First-principles data

* CdZnSeTe (P3m1), (11-20) surface, 8.7 Å film: PBE ionization potential (IP) 5.58 eV
* MgCdSe2 (P3m1, trigonal), (11-20) surface, 10.7 Å thick layer: PBEsol ionization potential (IP) 5.92 eV
* ZnTiO2Cl2, nanosheet: SCAN (remark: doubtful) ionization potential (IP) 7.85 eV
* GeSi2N4 (P21/m), (010) surface, 4.4 Å film: PBE ionization potential (IP) 5.89 eV
* Sc3AlN4 (R-3m), (11-20) surface, 7.8 Å film: PW91 ionization potential (IP) 3.15 eV
* AlN, (10-10) surface, 10.8 Å thick layer: r2SCAN+D3(BJ) ionization potential (IP) 5.87 eV; vs observed: AlN (P63mc): ionisation energy 9.5 eV (air-exposed epitaxial film, unchanged after sputter and anneal, synchrotron ARUPS)
* α-Bi2O3 (P21/c, monoclinic), (010) surface, 12.1 Å thick layer: HSE06@PBE ionization potential (IP) 5.86 eV
* rutile HfO2 (P42/mnm), (001) surface, 4.8 Å film: revPBE ionization potential (IP) 4.45 eV
* α-quartz SiO2, (0001) surface, 12.7 Å thick layer: PBE ionization potential (IP) 8.37 eV; vs observed: SiO2 (amorphous): ionisation energy 9.4 eV
* ZnTe, (110) surface, 6.5 Å thick layer: WC ionization potential (IP) 5.29 eV; vs observed: ionisation energy 5.75 eV ((110) face)
* InSbSTe2 (R3m, rhombohedral), nanosheet, 1 monolayer: r2SCAN+D3(BJ) (remark: doubtful) ionization potential (IP) 5.55 eV
* CrCl3 (C2/m), sheet, 2 layers: SCAN ionization potential (IP) 7.52 eV
* ilmenite-type LiTaO3, (11-20) surface, 5.3 Å thick layer: HSE06@PBE ionization potential (IP) 8.21 eV
* Mo2SSe3 (P2/m, monoclinic), nanosheet, 2 monolayers: HSE06@PBE ionization potential (IP) 5.07 eV
* GeSiO4 (Pmn21, orthorhombic), (100) surface, 5.6 Å thick layer: HSE06@PBE ionization potential (IP) 9.45 eV
* Ge4Se3S, sheet: MS2 ionization potential (IP) 4.70 eV
* SnGeC2, nanosheet: PBE+D3(BJ) ionization potential (IP) 4.64 eV
* BiSbTeSe2, sheet: PBE (remark: doubtful) ionization potential (IP) 5.34 eV
* B1 PbSe, (001) surface, 15.4 Å thick layer: HSE06 ionization potential (IP) 4.69 eV
* HfSiC2 (P3m1, trigonal), (11-20) surface, 6.7 Å thick layer: PW91 ionization potential (IP) 3.78 eV
* GeSi3 (P3m1), (11-20) surface, 7.7 Å film, hydrogen-capped: PBE0@PBE ionization potential (IP) 5.53 eV
* CdHgSSe (P3m1, trigonal), (11-20) surface, 6.5 Å thick layer: vdW-DF-cx ionization potential (IP) 5.86 eV
* Zn2SSe (R3m, rhombohedral), (11-20) surface, 5.8 Å thick layer: HSE06@PBE ionization potential (IP) 6.54 eV
* wurtzite AlSb (P63mc), (11-20) surface, 8.7 Å film: PBEsol ionization potential (IP) 5.08 eV; vs observed: AlSb (phase not stated): ionisation energy 5.22 eV (photothreshold)